Computed values

## Na2UTiO6 (R3)
r2SCAN results
volume: 13.4 Å³/atom

## monoclinic W2As3 (P2_1/m, no. 11)
r2SCAN results
volume: 18.1 Å³/atom

## monoclinic C22H12S2 (P2_1, no. 4)
r2SCAN+rVV10 results
volume: 10.2 Å³/atom
lab value: volume = 10.66 Å³/atom (293 K, diffraction)

## monoclinic Mn3FeNb8O24 (P2, no. 3)
r2SCAN+U results
volume: 11.7 Å³/atom